r2SCAN predicts that rhombohedral Sr2Ag6Zn3 intermetallic [R-3c, rhombohedral] has a cell volume per atom of 20.9 A^3/atom.
r2SCAN predicts that LiYb3Cd2 [P-3m1] has a cell volume per atom of 26.6 A^3/atom.
r2SCAN predicts that ZrBeSi [P63/mmc] has a cell volume per atom of 14.5 A^3/atom.
r2SCAN+rVV10 gives hexagonal KZnBi intermetallic [P63/mmc, hexagonal] a cell volume per atom of 32.6 A^3/atom.
r2SCAN predicts that rhombohedral Pd2PtAu intermetallic [R-3m, rhombohedral] has a cell volume per atom of 15.6 A^3/atom.
r2SCAN gives hexagonal Hf3Zr3CoGa2 intermetallic [P-62m, hexagonal] a cell volume per atom of 19.5 A^3/atom.
r2SCAN predicts that orthorhombic Zr2Rh5Ir intermetallic [Pbam, orthorhombic] has a cell volume per atom of 15.2 A^3/atom.
r2SCAN predicts that L12 AlZr3 has a cell volume per atom of 21.0 A^3/atom. Measurements on it find a volume of 21.18 Å³/atom (diffraction).
r2SCAN gives tetragonal TiCoPdSn intermetallic [I-4m2, tetragonal] a cell volume per atom of 15.4 A^3/atom.
r2SCAN+rVV10 predicts that rhombohedral La8As4Se3S [R-3m, rhombohedral] has a cell volume per atom of 28.4 A^3/atom.
r2SCAN predicts that orthorhombic MgIr3 intermetallic [Cmmm, orthorhombic] has a cell volume per atom of 14.4 A^3/atom.
r2SCAN gives VWMo2 [P4/mmm] a cell volume per atom of 15.1 A^3/atom.
r2SCAN+rVV10 gives orthorhombic LaAgSnSe3 (lanthanum silver tin selenide) [Pnma, orthorhombic] a cell volume per atom of 26.1 A^3/atom.
r2SCAN predicts that tetragonal SrAg4In8 intermetallic [I4/mmm, tetragonal] has a cell volume per atom of 23.0 A^3/atom.
r2SCAN+rVV10 gives Na3AuTe2 [R-3c] a cell volume per atom of 30.4 A^3/atom.
r2SCAN predicts that Ag2RhF6 [P21/c] has a cell volume per atom of 15.7 A^3/atom.
r2SCAN+rVV10 predicts that monoclinic C3H9F5OSiTe [P21/c, monoclinic] has a cell volume per atom of 10.9 A^3/atom. In experiments on it, the volume is 11.71 Å³/atom (100 K, diffraction).
r2SCAN gives rhombohedral YBe3P3 (yttrium beryllium phosphide) [R-3, rhombohedral] a cell volume per atom of 16.3 A^3/atom.
r2SCAN gives tetragonal YMgPd5Si2 (yttrium magnesium palladium silicide) [P4/mmm, tetragonal] a cell volume per atom of 16.6 A^3/atom.
r2SCAN predicts that triclinic WYO4Br [P-1, triclinic] has a cell volume per atom of 17.9 A^3/atom.
r2SCAN predicts that orthorhombic Sr3Ni2As3 (strontium nickel arsenide) [Cmcm, orthorhombic] has a cell volume per atom of 23.0 A^3/atom.
r2SCAN gives orthorhombic Ti2TaAl3 intermetallic [Cmmm, orthorhombic] a cell volume per atom of 16.2 A^3/atom.
r2SCAN predicts that rhombohedral K3Na3Nb8O35P5 [R32, rhombohedral] has a cell volume per atom of 13.2 A^3/atom. When K3Na3Nb8O35P5 (R32) is measured, the volume is 12.97 Å³/atom (diffraction).
r2SCAN gives tetragonal Ba2Ag3Zn4Al intermetallic [P-4m2, tetragonal] a cell volume per atom of 23.1 A^3/atom.
r2SCAN predicts that La3Y2Ag3 [Immm] has a cell volume per atom of 29.0 A^3/atom.
r2SCAN gives tetragonal Pd12CuBi3 intermetallic [P4/mmm, tetragonal] a cell volume per atom of 16.5 A^3/atom.
r2SCAN gives tetragonal ordered Sr0.75Ca0.25Sn3 [P4/mmm, tetragonal] a cell volume per atom of 28.0 A^3/atom.
r2SCAN gives monoclinic Sc6CP2S3 [C2/m, monoclinic] a cell volume per atom of 17.4 A^3/atom.
r2SCAN predicts that Y10RuCd3 [P63/mmc] has a cell volume per atom of 28.4 A^3/atom.
r2SCAN+rVV10 gives Ag3RuBr6Cl2 [C2/m] a cell volume per atom of 25.8 A^3/atom.
r2SCAN+rVV10 predicts that C9H12CuN4O6 [P-1] has a cell volume per atom of 9.4 A^3/atom.
r2SCAN+rVV10 gives Ag2PbCuBr6 [P1] a cell volume per atom of 27.5 A^3/atom.